First-principles data

At the DFT-PBEsol level, YAgZrS4 in Imma, orthorhombic shows a mean atomic volume of 22.7 Å³/atom. According to hybrid DFT (HSE06), Li2CdCl2Br2 in Cmmm, orthorhombic (keeping the Li2MgCl2Br2 lattice) has a calculated Eg^dir of 4.510 eV. According to PET-OMat-S (machine-learned potential), Mg3Mn3Se4Te2 in P3m1, trigonal (remark: not the ground state) has a second-order elastic constant C44 of 10.41 GPa, a Poisson's ratio from the Hill-averaged bulk and shear moduli of 0.367, a longitudinal sound velocity vl (polycrystalline) of 3.826 km s⁻¹, a S-wave velocity of the polycrystalline material of 1.755 km s⁻¹ and a Debye temperature ΘD from the average sound velocity of 192.6 K. At the DFT (r2SCAN) level, Ba2SnS4 in Ama2 shows a ρ of 4.028 g cm⁻³, a mean NN distance of 2.587 Å, an a of 10.41 Å, a b-axis lattice constant of 10.85 Å, a length of lattice vector c of 7.620 Å and a mean Sn-site bond distance (CN = 4) of 2.410 Å. As measured, Ba2SnS4 (α, monoclinic, P21/c) has a density of 4.24 g/cm³ (X-ray diffraction). At the DFT (r2SCAN) level, ordered Mg0.75Zn0.25O in R-3m, rhombohedral (uniaxial ε_[1-100] = +1.6%, ε⊥ = 0) shows a calculated Eg^dir of 4.006 eV. According to DFT (LDA), In7SnPb in P312 has a mean atomic volume of 25.4 Å³/atom. At the hybrid DFT (HSE06) level, Lu4CS3 in I4/mmm, tetragonal shows a lowest Γ-point phonon frequency excluding acoustic modes (imaginary reported as negative) of 74.99 cm-1. According to DFT (r2SCAN), Ta2NbGe6 in C222, orthorhombic has a mean atomic volume of 16.1 Å³/atom. At the PBEsol0+SOC level, Pb3SnS4 in R-3m, rhombohedral (at 8 GPa) shows a mean atomic volume of 22.4 Å³/atom. At the r2SCAN+rVV10 level, InAsS in P2_1/m, monoclinic (remark: doubtful: it includes the strain energy of another functional's geometry) shows a formation energy per atom of -0.50 eV per atom. At the DFT (r2SCAN) level, Zr6CdGa in Pm-3, cubic shows a room-temperature resistivity of 29.7 micro-ohm cm. According to WC, YHfN2 in R-3m, rhombohedral has a calculated Eg of 0.00 eV. At the DFT-PBEsol level, ordered Mg0.5Zn0.5O in P4/mmm, tetragonal (at 15 GPa) shows a mean atomic volume of 8.9 Å³/atom. At the rev-vdW-DF2 level, AgCuAsO4 in I-4, tetragonal (applied [100]–[001] shear of +1.5%) shows a magnetization M of 0.14 μB/atom. At the SevenNet-0 (machine-learned potential) level, ordered Mg0.75Cd0.25O in P-43m, cubic shows a mean atomic volume of 13.4 Å³/atom. According to hybrid DFT (HSE06), Y4HfZrZn6 in C2/m has a density of states within about 0.4 eV of the Fermi energy of 0.656 states/eV per atom. According to DD-r2SCANH, BaZnTiSe4 in P4/nbm, tetragonal has a calculated Eg^dir of 3.529 eV. According to DFT (r2SCAN), Mg2HgZn2Se5 in I-4m2, tetragonal has a harmonic average of the effective mass of holes over crystal directions of 0.419 m₀. According to mBEEF, AlB2-type MgB2 (uniaxial strain ε = -3% along [11-20]) has a calculated Eg of 0.00 eV. When unstrained MgB2 (P6/mmm) is measured, the band gap is 0 eV (a metal, no gap). According to r2SCAN+D3(BJ)-ATM, Rb2TlInO4 in P2/m, monoclinic (biaxially strained by +2% in the (010) plane) has a lowest Γ-point phonon frequency excluding acoustic modes (imaginary reported as negative) of 67.94 cm-1, a mean electronic dielectric constant ε∞ of 4.201 and an orientationally averaged refractive index in the long-wavelength limit of 2.050. At the hybrid DFT (HSE06) level, LuOsSi3 in I4mm, tetragonal shows a lowest Γ-point phonon frequency excluding acoustic modes (imaginary reported as negative) of 95.85 cm-1. At the PBEsol+U level, CuBOSe in Cc, monoclinic (at 6 GPa) (remark: without LO-TO splitting) shows a highest Γ-point phonon frequency of 1145 cm-1. At the PET-OMat-S+D3(BJ) (machine-learned potential) level, KBiS2 in R3m, rhombohedral shows a mean atomic volume of 26.8 Å³/atom. As measured, KBiS2 (R-3m) has a volume of 27.18 Å³/atom (293 K, diffraction). At the DFT (r2SCAN) level, Cs2CaCl2I2 in I4/mmm, tetragonal shows a harmonic average of the effective mass of holes over crystal directions of 1.309 m₀. According to DD-r2SCANH+SOC, In2PbBr6 in R3 has a calculated Eg of 3.55 eV. At the HISS level, BeCdSn2SbAs3 in Cm, monoclinic (biaxially strained by -1.2% in the (001) plane) shows a mean atomic volume of 25.7 Å³/atom. According to hybrid DFT (HSE06), MgO2 in Pa-3, cubic has a calculated Eg of 6.56 eV. When MgO2 (Pa-3) is measured, the optical gap is 4.41 eV (nanostructure, UV-Vis absorption). According to DFT-PBEsol, MgHg6Te7 in R3m, rhombohedral (uniaxial strain ε = +0.8% along [0001]) has a mean atomic volume of 34.5 Å³/atom. At the GW (G₀W₀@PBE) level, rhombohedral BaTiO3 (at 8 GPa) shows a calculated Eg^dir of 3.377 eV. In experiments on BaTiO3 (P4mm) at ambient pressure, the smallest direct gap is 3.05 eV (298 K, optical absorption). According to MACE-MPA-0 (machine-learned potential), CaLiP in P6_3/mmc, hexagonal (remark: without LO-TO splitting) has a highest Γ-point phonon frequency of 422 cm-1. According to optPBE-vdW, NiInGe in F-43m, cubic has a Debye temperature ΘD from the average sound velocity of 238.3 K. At the hybrid DFT (HSE06) level, chalcopyrite ZnSiN2 (at 1.5 GPa) shows a calculated Eg of 4.60 eV.